{"compound": "rhombohedral Ge4As2Te7(0001)/tetragonal Sr4As2O(001)", "method": "r2SCAN+rVV10", "work of separation [J/m²]": 0.538, "shortest distance across [Å]": 3.39, "interface dipole [eV]": 0.936}
{"compound": "cubic potassium magnesium fluoride (100)/cubic strontium manganite (100)", "method": "r2SCAN+rVV10", "work of separation [J/m²]": 1.81, "shortest distance across [Å]": 2.00, "interface dipole [eV]": -3.13}
{"compound": "R-3m Sb(0001) on Pnma MoO3(100)", "method": "r2SCAN+rVV10", "shortest distance across [Å]": 2.99, "interface dipole [eV]": -2.04}
{"compound": "TeO3", "space_group": "P-31c", "measured": "TeO3 (VF3-type rhombohedral (phase I, beta-TeO3), R-3c): band gap 3.25 eV (powder)", "method": "G0W0 with spin-orbit coupling", "calculated band gap [eV]": 2.9}